DFT results

r²SCAN+rVV10 gives TlLuS2 (space group P-3m1) a calculated smallest valence-to-conduction band separation at the same k-point of 2.36 eV.
HSE06 hybrid DFT predicts that NaAu(SO4)2 (space group P21/c) has a calculated smallest valence-to-conduction band separation at the same k-point of 3.53 eV and a calculated energy gap including spin-orbit interaction of 3.58 eV.
HSE06 hybrid DFT gives potassium borofluoride (space group I4₁/amd, tetragonal) a calculated smallest valence-to-conduction band separation at the same k-point of 10.32 eV.
HSE06 hybrid DFT gives Cs3LiAuI5 (space group P1) a calculated smallest valence-to-conduction band separation at the same k-point of 3.24 eV and a calculated energy gap including spin-orbit interaction of 3.09 eV.
When Ba2BiTaO6 (R-3) is measured, the band gap is 3.2 eV (film, 40 nm, optical absorption). r2SCAN meta-GGA predicts that Ba₂BiTaO₆ (space group C2/m, monoclinic) has a calculated smallest valence-to-conduction band separation at the same k-point of 2.89 eV.
HSE06 hybrid DFT gives calcium hafnium oxide (space group Ima2, orthorhombic) a calculated smallest valence-to-conduction band separation at the same k-point of 5.83 eV, a mass density of 6.82 g/cc and an energy relative to competing phases of 63 meV atom⁻¹.
Experiment gives HgCd(SCN)4 (I-4) a band gap of 3.27 eV. HSE06 hybrid DFT predicts that cadmium tetrathiocyanatomercurate(II) (space group I4̄, tetragonal) has a calculated smallest valence-to-conduction band separation at the same k-point of 3.73 eV.
HSE06 hybrid DFT gives InAlTeO6 (space group P312) a calculated smallest valence-to-conduction band separation at the same k-point of 2.83 eV, a mass density of 6.44 g/cc and an energy relative to competing phases of 202 meV atom⁻¹.
HSE06 hybrid DFT gives LiAlSn₂Sb₄ (space group I4̄, tetragonal) a calculated smallest valence-to-conduction band separation at the same k-point of 0.93 eV.
Experimentally, PbTe (Fm-3m) has a smallest direct gap of 0.32 eV (rocksalt, 300 K, direct). HSE06 hybrid DFT predicts that rocksalt lead monotelluride (space group Fm3̄m, cubic) has a calculated smallest valence-to-conduction band separation at the same k-point of 1.15 eV.
HSE06 hybrid DFT gives K2TeI2Cl4 (space group C2/m) a calculated smallest valence-to-conduction band separation at the same k-point of 2.74 eV.
HSE06 hybrid DFT gives CsPt₂S₃ (space group R3̄m, rhombohedral) a calculated smallest valence-to-conduction band separation at the same k-point of 2.20 eV.